Relaxed structures from a DFT study of In on Nb's site in LiNbO3 (R3c)

They can include metastable forms and reference structures, such as a clean host or a free molecule. Learned potentials proposed many of the starting structures, and made any amorphous part.

A periodic cell (InLi16Nb15O48, charge +1, atomic moments summing to 0.9 μB), relaxed in r2SCAN with forces of up to 0.75 eV/Å left:
80
Lattice="-5.1376 -8.8986 0 -10.2753 0 0 -5.1376 -2.9662 -9.2559" pbc="T T T"
Li -7.826 -7.484 -9.212
Li -12.852 -7.404 -9.18
Li -10.164 -3.006 -9.194
Nb -17.692 -10.417 -8.761
Nb -15.557 -6.076 -8.717
Nb -12.826 -10.365 -8.478
Nb -10.291 -5.897 -8.504
O -14.558 -2.932 -8.228
O -14.453 -4.26 -7.769
O -17.379 -8.897 -7.66
O -12.189 -8.771 -7.654
O -11.816 -2.867 -7.657
O -14.535 -10.534 -7.642
O -9.31 -7.285 -7.637
O -14.437 -7.159 -7.643
O -11.955 -6.055 -7.625
O -6.835 -6.087 -7.646
O -9.567 -4.373 -7.643
O -6.776 -2.793 -7.533
Li -15.423 -8.879 -6.915
Li -7.7 -4.433 -6.948
Li -10.433 -8.683 -6.764
Li -12.737 -4.377 -6.775
Nb -7.746 -7.417 -6.214
Nb -12.874 -7.341 -6.203
Nb -10.254 -2.949 -6.197
In -5.213 -2.968 -6.075
O -11.005 -10.096 -5.366
O -8.702 -8.796 -5.352
O -13.863 -8.73 -5.351
O -16.334 -7.606 -5.357
O -16.1 -10.314 -5.331
O -11.197 -7.508 -5.322
O -8.458 -5.905 -5.3
O -13.562 -5.834 -5.308
O -6.188 -4.556 -5.291
O -11.233 -4.313 -5.311
O -13.618 -3.129 -5.287
O -8.575 -3.128 -5.324
Li -12.852 -10.318 -4.701
Li -10.326 -5.907 -4.687
Li -15.391 -5.992 -4.584
Li -12.832 -1.484 -4.632
Nb -7.594 -4.478 -3.995
Nb -10.306 -8.957 -3.943
Nb -15.431 -8.884 -3.932
Nb -12.886 -4.355 -3.905
O -6.964 -2.89 -3.069
O -6.802 -9.079 -2.991
O -11.953 -9.043 -3.032
O -14.787 -7.347 -3
O -9.557 -7.332 -3.045
O -11.859 -5.781 -3.005
O -9.38 -4.553 -3.02
O -4.25 -4.634 -2.955
O -12.137 -2.888 -2.96
O -4.154 -1.365 -3.004
O -9.281 -1.325 -3.029
O -6.773 -5.815 -2.932
Li -12.877 -7.397 -2.491
Li -10.268 -2.895 -2.431
Li -7.687 -7.45 -2.233
Li -5.101 -2.983 -2.238
Nb -10.124 -5.888 -1.842
Nb -7.639 -1.56 -1.672
Nb -5.185 -5.895 -1.558
Nb -2.607 -1.478 -1.58
O -13.415 -8.79 -0.883
Li -15.399 -8.87 -0.739
O -8.372 -8.828 -0.69
O -11.156 -7.312 -0.71
O -6.174 -7.278 -0.691
O -8.637 -6.083 -0.697
O -11.016 -4.428 -0.685
O -5.85 -4.357 -0.686
O -8.708 -2.798 -0.726
O -3.568 -2.85 -0.692
O -6.004 -1.654 -0.711
O -11.171 -1.632 -0.688
O -13.851 -6.201 -0.554

A periodic cell (InLi16Nb15O48), relaxed in r2SCAN with forces of up to 0.34 eV/Å left:
80
Lattice="-5.1376 -8.8986 0 -10.2753 0 0 -5.1376 -2.9662 -9.2559" pbc="T T T"
Li -5.192 -2.949 -9.155
Nb -10.289 -5.89 -8.573
Nb -18.013 -10.368 -8.526
Nb -12.872 -10.379 -8.543
Nb -15.406 -5.919 -8.542
O -14.547 -10.546 -7.664
O -12.144 -8.844 -7.684
O -14.399 -7.316 -7.695
O -9.267 -7.268 -7.701
O -14.635 -4.435 -7.727
O -9.588 -4.369 -7.708
O -11.865 -2.846 -7.69
O -6.743 -2.833 -7.669
O -9.393 -10.468 -7.614
O -17.28 -8.835 -7.634
O -11.927 -6.118 -7.642
O -6.798 -6.131 -7.645
Li -10.28 -8.795 -7.096
Li -15.395 -8.908 -6.95
Li -7.675 -4.436 -7.036
Li -12.842 -4.434 -6.889
Nb -7.741 -7.499 -6.267
Nb -12.872 -7.425 -6.262
Nb -10.318 -2.974 -6.247
In -5.134 -3.043 -6.248
O -13.917 -8.77 -5.398
O -8.782 -8.845 -5.388
O -11.196 -7.815 -5.37
O -6.214 -4.58 -5.4
O -11.231 -4.378 -5.382
O -8.629 -3.183 -5.396
O -16.107 -10.343 -5.327
O -16.375 -7.606 -5.31
O -8.514 -5.965 -5.325
O -13.489 -5.919 -5.332
O -13.586 -3.157 -5.306
Li -13.17 -10.396 -4.698
Li -10.383 -5.961 -4.601
Li -15.369 -5.944 -4.616
O -6.195 -1.887 -4.624
Li -2.588 -1.508 -4.61
Nb -7.676 -4.609 -4.147
Nb -12.853 -4.348 -3.95
Nb -15.438 -8.866 -3.918
Nb -10.277 -8.866 -3.836
O -6.702 -2.703 -3.483
O -11.764 -5.785 -3.097
O -9.22 -1.347 -3.091
O -6.811 -9.061 -3.018
O -9.549 -7.368 -3.018
O -14.733 -7.344 -3.044
O -6.726 -5.772 -2.982
O -9.292 -4.589 -3.018
O -4.218 -4.643 -3.031
O -12.098 -2.9 -2.975
O -4.099 -1.345 -3.025
O -11.931 -8.929 -2.899
Li -12.81 -7.258 -2.313
Li -10.197 -2.971 -2.328
Li -5.032 -2.958 -2.301
Li -7.703 -7.384 -2.216
Nb -10.287 -5.856 -1.638
Nb -5.148 -5.919 -1.596
Nb -2.54 -1.472 -1.586
Nb -7.736 -1.367 -1.608
O -8.649 -2.837 -0.82
O -6.044 -1.666 -0.765
O -13.589 -8.836 -0.668
O -8.396 -8.833 -0.725
O -6.122 -7.29 -0.726
O -11.294 -7.225 -0.72
O -13.74 -6.1 -0.711
O -8.605 -6.123 -0.736
O -5.832 -4.36 -0.748
O -10.964 -4.347 -0.729
O -3.558 -2.838 -0.737
O -11.148 -1.628 -0.691
Li -7.721 -4.458 -0.051
Li -10.293 -8.837 -0.02
Li -2.574 -4.418 -0.014

A periodic cell (InLi38Nb37O114), relaxed in r2SCAN:
190
Lattice="7.7065 10.3818 4.6279 12.8441 -1.4831 -4.6279 -5.1376 11.8649 -4.6279" pbc="T T T"
Li 7.673 10.367 -9.208
O 8.459 8.904 -7.735
O 6.084 10.494 -7.677
O 8.57 11.756 -7.615
Li 7.714 13.452 -7.089
Li 5.143 8.894 -7.039
Li 10.278 8.922 -6.893
In 7.708 10.3 -6.253
Nb 2.522 10.37 -6.259
Nb 10.267 5.946 -6.218
Nb 10.243 14.788 -6.229
O 12.168 3.02 -5.358
O 6.795 5.732 -5.362
O 11.956 5.755 -5.355
O 4.358 7.396 -5.353
O 6.621 8.754 -5.408
O 1.537 9.006 -5.376
O -0.913 10.214 -5.351
O 4.197 10.155 -5.394
O 9.195 13.41 -5.372
O 4.104 13.474 -5.4
O 6.802 14.476 -5.37
O 11.923 14.629 -5.353
O 11.836 17.914 -5.382
O 9.285 4.568 -5.346
O 9.598 7.462 -5.329
O 11.924 8.992 -5.339
O 9.539 10.182 -5.297
O 1.881 11.909 -5.348
O 12.167 11.913 -5.349
O 9.561 16.322 -5.346
Li 4.819 11.836 -4.712
Li 10.29 2.963 -4.624
Li 2.514 7.416 -4.606
Li 7.742 7.384 -4.615
Li 12.858 7.412 -4.601
O 6.665 11.457 -4.639
Li 10.262 11.845 -4.611
Li -0.018 11.873 -4.608
Li 7.679 16.296 -4.628
Li 12.824 16.312 -4.65
Nb 5.173 8.73 -4.148
Nb 12.877 4.481 -3.953
Nb 10.255 -0.026 -3.92
Nb 7.698 4.442 -3.921
Nb -0.01 8.916 -3.909
Nb 10.255 8.986 -3.937
Nb -2.618 13.332 -3.878
Nb 12.829 13.307 -3.938
Nb 2.544 13.381 -3.932
Nb 10.247 17.8 -3.947
Nb 15.418 17.785 -3.917
Nb 7.713 13.383 -3.845
O 6.147 10.638 -3.499
O 8.712 3.079 -3.051
O 13.869 3.1 -3.073
O 13.556 5.997 -3.056
O 11.327 7.545 -3.059
O 0.998 7.553 -3.06
O 0.699 10.459 -3.055
O 16.116 10.453 -3.061
O 3.625 11.999 -3.105
O 13.536 14.875 -3.059
O 6.155 16.436 -3.053
O 11.258 16.429 -3.068
O 3.474 17.605 -3.05
O 13.72 17.598 -3.065
O 10.94 19.329 -3.069
O 8.574 -0.177 -3.05
O 5.827 1.537 -3.021
O 10.965 1.516 -3.047
O 3.567 3.088 -3.029
O 11.21 4.25 -3.028
O 6.033 4.269 -3.038
O 3.266 5.988 -3.047
O 8.376 5.988 -3.04
O 6.113 7.565 -2.986
O -1.68 8.731 -3.028
O 3.51 8.726 -3.049
O 8.617 8.709 -3.018
O 13.795 8.739 -3.033
O 11.007 10.453 -2.975
O -1.57 11.991 -3.03
O 8.741 12.015 -3.01
O 13.844 11.98 -3.048
O 0.899 13.18 -3.04
O 11.177 13.184 -3.028
O 16.31 13.189 -3.034
O -1.89 14.879 -3.03
O 3.266 14.885 -3.043
O 8.413 14.894 -3.012
O 0.998 16.423 -3.043
O 16.414 16.406 -3.048
O 8.59 17.616 -3.03
O 6.051 13.315 -2.923
Li 2.635 10.379 -2.354
Li 7.712 1.48 -2.311
Li 5.143 5.927 -2.27
Li 15.416 5.938 -2.311
Li 0.03 5.951 -2.292
Li 10.298 5.951 -2.34
Li 7.801 10.393 -2.295
Li 12.874 10.379 -2.283
Li -0.01 14.83 -2.303
Li 10.283 14.841 -2.28
Li 15.425 14.82 -2.303
Li 5.136 14.923 -2.281
Li 7.686 19.282 -2.303
Nb 12.855 16.24 -1.675
Nb -0.003 2.958 -1.601
Nb 5.116 2.955 -1.592
Nb 10.266 2.955 -1.638
Nb 7.709 7.416 -1.594
Nb 12.796 7.425 -1.637
Nb 17.977 7.407 -1.619
Nb 2.618 7.467 -1.643
Nb 0.018 11.839 -1.598
Nb 10.299 11.87 -1.58
Nb 15.425 11.856 -1.604
Nb 5.125 11.978 -1.622
Nb 2.563 16.312 -1.605
Nb 7.697 16.348 -1.579
Nb 5.117 20.769 -1.598
O 1.586 6.091 -0.755
O 14.505 7.202 -0.751
O 7.022 8.979 -0.752
O 4.2 10.515 -0.824
O 6.809 11.675 -0.779
O 4.132 19.378 -0.764
O 1.868 0.06 -0.711
O 4.138 1.61 -0.714
O 1.672 2.779 -0.72
O 6.813 2.794 -0.714
O 4.455 4.51 -0.72
O 9.624 4.482 -0.726
O 11.85 6.044 -0.734
O 6.726 6.052 -0.713
O 4.256 7.23 -0.713
O 9.392 7.229 -0.721
O 1.903 8.985 -0.746
O 12.168 8.969 -0.722
O 17.288 8.954 -0.744
O 9.295 10.509 -0.724
O 14.425 10.504 -0.726
O 19.553 10.496 -0.735
O 1.714 11.713 -0.75
O 11.977 11.714 -0.696
O 17.097 11.694 -0.739
O 4.419 13.402 -0.684
O 9.597 13.416 -0.714
O 14.733 13.4 -0.729
O 1.577 14.947 -0.731
O 11.85 14.934 -0.748
O 6.707 14.971 -0.717
O 4.25 16.128 -0.73
O 9.373 16.142 -0.714
O 1.874 17.843 -0.747
O 6.992 17.871 -0.717
O 1.662 20.575 -0.733
Li 2.563 4.464 0.003
Li 7.717 4.46 0.014
Li 5.144 8.907 -0.028
Li 10.277 8.903 0.014
Li 15.391 8.872 -0.023
Li 2.553 13.361 0.043
Li 7.703 13.354 0.007
Li 12.859 13.355 0.033
Li 5.121 17.804 0.019
Nb 5.13 5.927 0.724
Nb 10.286 5.941 0.707
Nb 2.59 10.392 0.679
Nb 7.695 10.393 0.698
Nb 12.834 10.392 0.715
Nb 10.272 14.833 0.718
Nb 5.15 14.869 0.74
O 3.588 9.025 1.543
O 3.471 5.739 1.619
O 5.833 7.469 1.584
O 10.959 7.479 1.583
O 8.691 9.031 1.576
O 13.818 9.004 1.571
O 6.03 10.215 1.578
O 11.163 10.212 1.595
O 8.387 11.935 1.567
O 6.131 13.473 1.577
O 8.605 14.66 1.595
O 5.852 16.384 1.597
Li 7.712 7.411 2.318
Li 5.142 11.871 2.322
Li 10.269 11.872 2.343

A periodic cell (InLi16Nb15O48, charge +1, atomic moments summing to 0.9 μB), relaxed in r2SCAN with forces of up to 0.40 eV/Å left:
80
Lattice="-5.1376 -8.8986 0 -10.2753 0 0 -5.1376 -2.9662 -9.2559" pbc="T T T"
Li -10.344 -11.835 -9.188
Nb -15.417 -5.947 -8.557
Nb -10.281 -5.898 -8.563
Nb -18.009 -10.366 -8.545
Nb -12.872 -10.36 -8.542
O -14.599 -4.462 -7.768
O -14.538 -10.559 -7.656
O -17.258 -8.831 -7.651
O -12.143 -8.846 -7.664
O -14.396 -7.316 -7.692
O -9.263 -7.282 -7.709
O -9.596 -4.378 -7.696
O -11.863 -2.836 -7.694
O -6.743 -2.811 -7.665
O -9.362 -10.471 -7.619
O -11.923 -6.127 -7.637
O -6.796 -6.13 -7.642
Li -10.279 -8.805 -7.072
Li -7.689 -4.425 -7.08
Li -15.372 -8.91 -6.954
Li -12.814 -4.453 -6.907
Nb -7.718 -7.546 -6.299
Nb -12.872 -7.412 -6.26
In -5.106 -3.108 -6.334
Nb -10.321 -2.966 -6.245
O -13.912 -8.767 -5.395
O -8.776 -8.847 -5.382
O -8.577 -6.019 -5.364
O -6.259 -4.567 -5.392
O -11.272 -4.353 -5.387
O -8.641 -3.199 -5.363
O -16.097 -10.335 -5.323
O -11.2 -7.812 -5.345
O -16.374 -7.604 -5.307
O -13.502 -5.916 -5.333
O -13.631 -3.15 -5.272
Li -13.214 -10.396 -4.738
Li -10.435 -5.961 -4.627
Li -15.379 -5.935 -4.617
Li -2.589 -1.492 -4.598
O -6.157 -1.995 -4.531
Nb -7.756 -4.734 -4.197
Nb -15.424 -8.857 -3.915
Nb -12.862 -4.347 -3.931
Nb -10.242 -8.811 -3.813
O -6.673 -2.725 -3.501
O -11.78 -5.771 -3.084
O -9.179 -1.345 -3.088
O -6.79 -9.058 -3.011
O -14.73 -7.343 -3.035
O -9.513 -7.331 -3.01
O -6.729 -5.793 -2.999
O -9.31 -4.584 -3.015
O -4.244 -4.619 -3.026
O -12.112 -2.886 -2.983
O -4.106 -1.327 -3.015
O -11.914 -8.969 -2.918
Li -12.806 -7.267 -2.319
Li -10.191 -2.956 -2.346
Li -7.684 -7.383 -2.2
Li -4.981 -2.934 -2.208
Nb -5.155 -5.904 -1.598
Nb -10.284 -5.847 -1.625
Nb -2.527 -1.459 -1.583
Nb -7.75 -1.341 -1.564
O -5.83 -4.345 -0.754
O -8.649 -2.829 -0.819
O -6.047 -1.661 -0.759
O -13.617 -8.803 -0.668
O -8.379 -8.825 -0.722
O -6.128 -7.27 -0.719
O -11.282 -7.225 -0.736
O -13.746 -6.094 -0.712
O -8.618 -6.101 -0.714
O -10.973 -4.333 -0.735
O -3.553 -2.819 -0.727
O -11.141 -1.623 -0.687
Li -7.712 -4.441 -0.057
Li -10.281 -8.841 -0.026
Li -2.583 -4.412 -0.036

A periodic cell (InLi38Nb37O114, charge +1, atomic moments summing to 0.8 μB), relaxed in r2SCAN with forces of up to 0.11 eV/Å left:
190
Lattice="7.7065 10.3818 4.6279 12.8441 -1.4831 -4.6279 -5.1376 11.8649 -4.6279" pbc="T T T"
O 8.504 8.87 -7.792
O 6.081 10.48 -7.669
O 8.575 11.743 -7.62
Li 5.138 8.872 -7.091
Li 7.734 13.449 -7.089
Li 10.306 8.909 -6.916
In 7.74 10.208 -6.348
Nb 2.53 10.358 -6.259
Nb 10.267 5.956 -6.214
Nb 10.242 14.797 -6.233
O 12.163 3.017 -5.357
O 6.791 5.728 -5.369
O 4.298 7.322 -5.391
O 6.608 8.759 -5.396
O 1.532 9.005 -5.375
O 4.211 10.129 -5.367
O -0.91 10.213 -5.353
O 12.156 11.915 -5.362
O 9.189 13.413 -5.371
O 4.109 13.478 -5.401
O 11.924 14.628 -5.361
O 11.829 17.913 -5.388
O 9.288 4.58 -5.347
O 11.948 5.766 -5.346
O 9.59 7.471 -5.334
O 11.914 9.005 -5.347
O 9.51 10.191 -5.296
O 1.907 11.897 -5.337
O 6.802 14.479 -5.35
O 9.548 16.321 -5.343
Li 4.735 11.844 -4.744
Li 12.808 16.312 -4.694
Li 10.291 2.97 -4.632
Li 2.453 7.388 -4.613
Li 7.739 7.372 -4.607
Li 12.842 7.421 -4.595
Li -0.017 11.873 -4.618
Li 10.234 11.85 -4.638
Li 7.676 16.355 -4.631
O 6.704 11.34 -4.529
Nb 5.096 8.577 -4.222
Nb 12.881 4.483 -3.956
Nb 12.811 13.263 -3.975
Nb 10.263 -0.024 -3.919
Nb 7.7 4.442 -3.919
Nb -0.014 8.925 -3.909
Nb 10.244 8.989 -3.934
Nb -2.616 13.33 -3.884
Nb 2.547 13.391 -3.936
Nb 10.247 17.792 -3.943
Nb 15.415 17.751 -3.945
Nb 7.749 13.449 -3.818
O 6.153 10.637 -3.524
O 8.715 3.083 -3.052
O 13.872 3.1 -3.082
O 8.373 6 -3.053
O 13.555 6.002 -3.06
O 0.999 7.565 -3.062
O 11.318 7.561 -3.065
O 0.706 10.47 -3.052
O 16.114 10.461 -3.057
O 3.666 11.991 -3.111
O 13.845 11.981 -3.052
O 13.552 14.854 -3.081
O 6.172 16.447 -3.063
O 11.266 16.414 -3.089
O 16.425 16.396 -3.059
O 3.474 17.597 -3.055
O 13.732 17.593 -3.062
O 10.947 19.322 -3.063
O 8.588 -0.184 -3.035
O 5.834 1.534 -3.015
O 10.975 1.508 -3.036
O 3.569 3.086 -3.024
O 11.214 4.248 -3.028
O 6.035 4.265 -3.036
O 3.262 5.984 -3.043
O 6.104 7.532 -3.003
O -1.673 8.742 -3.019
O 3.504 8.73 -3.044
O 8.6 8.738 -3.019
O 13.794 8.744 -3.032
O 11.001 10.457 -2.985
O -1.568 11.987 -3.036
O 8.725 12.017 -3.021
O 0.909 13.184 -3.04
O 11.174 13.185 -3.034
O 16.32 13.195 -3.019
O -1.896 14.872 -3.03
O 3.283 14.881 -3.033
O 8.456 14.926 -2.984
O 1.002 16.42 -3.046
O 8.592 17.626 -3.018
O 6.066 13.292 -2.935
Li 10.299 5.963 -2.354
Li 2.654 10.386 -2.365
Li 7.713 1.482 -2.312
Li 5.135 5.905 -2.252
Li 0.044 5.957 -2.285
Li 15.411 5.952 -2.313
Li 12.871 10.372 -2.28
Li -0.017 14.837 -2.329
Li 15.458 14.804 -2.306
Li 5.149 14.935 -2.291
Li 10.296 14.854 -2.252
Li 7.69 19.296 -2.312
Li 7.871 10.399 -2.164
Nb 12.884 16.15 -1.734
Nb -0.006 2.961 -1.599
Nb 5.116 2.952 -1.592
Nb 10.274 2.969 -1.638
Nb 7.696 7.414 -1.604
Nb 12.8 7.432 -1.64
Nb 17.973 7.409 -1.621
Nb 2.616 7.475 -1.64
Nb 0.024 11.828 -1.614
Nb 10.309 11.881 -1.583
Nb 15.431 11.856 -1.597
Nb 5.104 12.012 -1.584
Nb 2.57 16.299 -1.607
Nb 7.686 16.368 -1.565
Nb 5.12 20.763 -1.606
O 1.573 6.096 -0.765
O 14.503 7.2 -0.751
O 7.02 8.985 -0.759
O 4.194 10.525 -0.815
O 6.81 11.674 -0.788
O 11.842 14.914 -0.757
O 1.871 17.835 -0.751
O 4.135 19.368 -0.788
O 1.876 0.059 -0.726
O 4.147 1.606 -0.708
O 1.671 2.772 -0.726
O 6.821 2.788 -0.709
O 4.458 4.507 -0.719
O 9.62 4.486 -0.724
O 6.72 6.055 -0.713
O 11.844 6.054 -0.747
O 4.246 7.228 -0.711
O 9.378 7.233 -0.729
O 17.286 8.95 -0.74
O 1.902 8.992 -0.745
O 12.171 8.976 -0.725
O 9.292 10.52 -0.73
O 14.425 10.509 -0.722
O 19.554 10.49 -0.74
O 1.708 11.722 -0.744
O 11.975 11.721 -0.693
O 17.099 11.694 -0.729
O 4.396 13.429 -0.66
O 9.594 13.418 -0.714
O 14.737 13.405 -0.726
O 1.58 14.938 -0.737
O 6.7 14.972 -0.723
O 4.254 16.132 -0.723
O 9.358 16.137 -0.698
O 6.979 17.881 -0.696
O 1.661 20.568 -0.741
Li 2.556 4.461 -0.012
Li 7.711 4.471 0.011
Li 5.141 8.914 -0.031
Li 10.272 8.909 0.006
Li 15.389 8.867 -0.032
Li 12.865 13.346 0.046
Li 7.703 13.354 0.013
Li 5.115 17.816 0.022
Li 2.548 13.366 0.069
Nb 5.129 5.926 0.728
Nb 10.281 5.949 0.698
Nb 2.588 10.397 0.681
Nb 7.691 10.393 0.706
Nb 12.838 10.39 0.719
Nb 10.271 14.83 0.724
Nb 5.157 14.886 0.754
O 3.591 9.031 1.537
O 3.469 5.743 1.625
O 5.832 7.468 1.581
O 10.962 7.484 1.577
O 8.693 9.033 1.571
O 13.828 9.008 1.577
O 6.025 10.219 1.58
O 11.165 10.21 1.591
O 8.378 11.938 1.565
O 6.133 13.478 1.577
O 8.607 14.657 1.601
O 5.868 16.396 1.61
Li 7.713 7.41 2.305
Li 5.143 11.872 2.322
Li 10.263 11.866 2.341
Li 7.681 10.35 4.6

A periodic cell (InLi16Nb15O48, charge +4, atomic moments summing to 1.7 μB), relaxed in r2SCAN with forces of up to 0.24 eV/Å left:
80
Lattice="-5.1376 -8.8986 0 -10.2753 0 0 -5.1376 -2.9662 -9.2559" pbc="T T T"
Li -12.782 -7.46 -9.203
Li -10.19 -3.032 -9.247
Nb -17.691 -10.33 -8.71
Nb -15.295 -5.969 -8.606
Nb -10.285 -5.871 -8.553
Nb -12.917 -10.411 -8.489
Li -10.388 -8.698 -8.197
O -14.553 -4.427 -7.814
O -9.208 -7.242 -7.716
O -14.588 -10.573 -7.626
O -17.308 -8.815 -7.639
O -12.216 -8.842 -7.634
O -14.455 -7.295 -7.585
O -11.908 -6.189 -7.619
O -6.773 -5.921 -7.616
O -9.635 -4.35 -7.647
O -11.944 -2.85 -7.591
O -6.761 -2.782 -7.521
O -9.315 -10.36 -7.324
Li -12.74 -4.564 -6.99
Li -15.425 -8.915 -6.858
Li -7.818 -4.303 -6.914
O -9.741 -9.472 -6.374
Nb -7.581 -7.164 -6.428
In -5.162 -3.316 -6.339
Nb -12.84 -7.466 -6.19
Nb -10.347 -2.967 -6.203
O -8.763 -9.005 -5.504
O -16.104 -10.323 -5.302
O -13.852 -8.792 -5.299
O -16.37 -7.637 -5.337
O -8.501 -6.013 -5.274
O -13.51 -5.873 -5.344
O -11.38 -4.319 -5.326
O -8.676 -3.221 -5.309
O -11.175 -7.704 -5.229
O -6.243 -4.595 -5.224
O -13.771 -3.004 -5.153
Li -10.322 -5.891 -4.677
Li -15.366 -6.024 -4.604
Li -8.023 -1.566 -4.472
Li -12.761 -1.528 -4.501
Nb -15.486 -8.887 -3.908
Nb -7.648 -4.47 -3.931
Nb -12.828 -4.545 -3.832
Nb -10.317 -8.744 -3.744
O -4.209 -1.409 -3.228
O -7.065 -2.888 -3.063
O -11.983 -9.088 -2.979
O -6.893 -9.096 -3.044
O -14.773 -7.35 -3.038
O -11.863 -5.899 -2.952
O -4.266 -4.658 -3.006
O -9.457 -4.643 -3.024
O -12.176 -2.958 -2.992
O -9.315 -1.32 -2.981
O -9.51 -7.371 -2.888
O -6.818 -5.845 -2.881
Li -12.929 -7.438 -2.351
Li -10.295 -2.913 -2.405
Li -5.146 -2.966 -2.333
Li -7.692 -7.466 -2.173
Nb -5.212 -5.971 -1.645
Nb -10.178 -5.757 -1.621
Nb -7.745 -1.476 -1.574
Nb -2.555 -1.51 -1.599
O -8.706 -2.937 -0.756
O -3.63 -2.825 -0.772
O -8.362 -8.852 -0.697
O -11.166 -7.331 -0.703
O -11.189 -1.687 -0.724
O -6.062 -1.681 -0.712
O -13.529 -8.856 -0.64
O -6.109 -7.29 -0.589
O -13.822 -6.204 -0.594
O -8.613 -6.09 -0.642
O -5.784 -4.477 -0.607
O -11.043 -4.409 -0.633
Li -10.307 -0.058 -0.15
Li -2.699 -4.456 -0.141
